[PET-OMat-S (machine-learned potential)] ilmenite-type zinc tin trioxide, +2% biaxial strain in the (0001) plane (remark: without LO-TO splitting): highest optical phonon frequency at Γ = 562 1/cm
[DFT (LDA)] Ga2N5Sc2Y [Imm2], on the lattice of YSc2In2N5 (remark: without LO-TO splitting): highest optical phonon frequency at Γ = 605 1/cm
[AM05] Cd2C [Fm-3m] (remark: without LO-TO splitting): highest optical phonon frequency at Γ = 164 1/cm
[DFT-PBEsol] NbMo3 [Cmmm] (remark: without LO-TO splitting): highest optical phonon frequency at Γ = 263 1/cm
[PET-OMat-S (machine-learned potential)] TiO2 [Fm-3m], on the lattice of ZrO2 (remark: without LO-TO splitting): highest optical phonon frequency at Γ = 418 1/cm; vs measured: unstrained TiO2 (rutile, P42/mnm): highest zone-centre phonon 826 cm⁻¹ (single crystal, B2g mode)
[revPBE] N2SSn2 [Immm] (remark: without LO-TO splitting): highest optical phonon frequency at Γ = 661 1/cm
[MEAM (force field)] Co3Mn [P-6m2] (remark: without LO-TO splitting): highest optical phonon frequency at Γ = 265 1/cm
[DFT-PBE] AsBiCa4 [I4mm], at 2 GPa (remark: without LO-TO splitting): highest optical phonon frequency at Γ = 236 1/cm
[DFT-PBEsol] L10 iron platinum, +1.5% biaxial strain in the (001) plane (remark: without LO-TO splitting): highest optical phonon frequency at Γ = 237 1/cm
[DFT (LDA)] PbSe2Zn [R-3m] (remark: without LO-TO splitting): highest optical phonon frequency at Γ = 224 1/cm
[PET-MAD-S 1.6 (machine-learned potential)] LiIn3 [Pm-3m] (remark: without LO-TO splitting): highest optical phonon frequency at Γ = 241 1/cm
[EAM (force field)] B2 FeTi, +1.2% biaxial strain in the (001) plane (remark: without LO-TO splitting): highest optical phonon frequency at Γ = 266 1/cm
[DFT (LDA)] GeSSe [P3m1] (remark: without LO-TO splitting): highest optical phonon frequency at Γ = 346 1/cm
[PET-OMat-S (machine-learned potential)] CsBaBr3 [Pnma] (remark: without LO-TO splitting): highest optical phonon frequency at Γ = 130 1/cm
[DFT-PBE] wurtzite magnesium monosulfide (remark: without LO-TO splitting): highest optical phonon frequency at Γ = 328 1/cm; vs measured: MgS (Fm-3m): highest zone-centre phonon 240 cm⁻¹ (infrared spectroscopy)
[MACE-MPA-0+D3(BJ) (machine-learned potential)] coloradoite (mercury(II) telluride), +2.4% uniaxial strain along [001], other dimensions held (remark: without LO-TO splitting): highest optical phonon frequency at Γ = 102 1/cm; vs measured: HgTe (zinc blende, F-43m): highest zone-centre phonon 116 cm⁻¹ (film, 1.5 K, resonant Raman scattering)